compound, space group, case, method, result, experimental value
Pt2NiCu9, Cmmm, -, PET-OMat-S (machine-learned potential), bulk modulus 161 GPa, -
Ba3Ca2Nb4O15, P3m1, -, hybrid DFT (HSE06), theoretical smallest direct gap 4.142 eV, -
V3PdN, Pm-3m, -, DFT (r2SCAN), Poisson's ratio (Hill average) 0.324; longitudinal speed of sound in a polycrystal 7.073 km/s; transverse speed of sound in a polycrystal 3.608 km/s; elastic Debye temperature 525.9 K, -
Sr2CoB2O6, C2/m, "+3% biaxial strain in the (001) plane, other dimensions held", DFT (PBEsol), magnetic moment 0.27 μB per atom, -
C4H6N2Te2Ge, Pmmn, at 1 GPa, GW (G₀W₀@HSE06), theoretical band gap 4.89 eV, -
CaGeP2O8, C2/c, -, MACE-MPA-0+D3(BJ) (machine-learned potential), formation energy -2.55 eV per atom, -
Ge2N2O, Cmc2_1, +2% uniaxial strain along [010], DFT (PBEsol), volume 14.0 Å³ per atom, unstrained Ge2N2O (Cmc21): volume 13.68 Å³/atom (diffraction)
C10H4Br4N2, Cc, at 4 GPa, r2SCAN+D3(BJ)-ATM, volume 12.6 Å³ per atom, "C10H4Br4N2 (Cc) at ambient pressure: volume 15.21 Å³/atom (110 K, diffraction)"
V2P, I4/mcm, -, MS-PBEl, density of states within about 0.2 eV of the Fermi level 0.867 states/eV per atom, -
Ti2Mo8AlNi, P-1, -, DFT (PBEsol), lowest optical phonon at the zone centre (negative if imaginary) 98.97 cm⁻¹, -
Ti2Co3Al, P4/mmm, -, DFT (PBEsol), lattice constant a 2.906 Å; lattice constant c 8.719 Å; density 6.756 g/cm³; mean distance to the nearest neighbour 2.505 Å; shortest distance from Al to its first shell of neighbours 2.510 Å; longest distance from Al to its first shell of neighbours 2.510 Å, -
FrTlMnF5, Pmmm, -, AK13, magnetic moment 0.00 μB per atom, -
ZrSiC2, P3m1, "+1.5% biaxial strain in the (0001) plane, other dimensions held", DFT (r2SCAN), "hole mass (harmonic mean over directions) 0.409 m_e; energy relative to the unstrained cell 6.672 meV/atom; mean in-plane stress, positive in tension 5.254 GPa", -
Cu2NiSn, R3m, at 2.5 GPa, DFT (PBEsol), volume 13.1 Å³ per atom, Cu2NiSn (Fm-3m) at ambient pressure: volume 13.26 Å³/atom (diffraction)
Sr5N2Se2, C2/m, at 6 GPa, PET-OMat-S (machine-learned potential), volume 24.1 Å³ per atom, -
Hf3NbCN3, Amm2, "-1.5% biaxial strain in the (001) plane, other dimensions held", hybrid DFT (HSE06), theoretical band gap 0.00 eV, -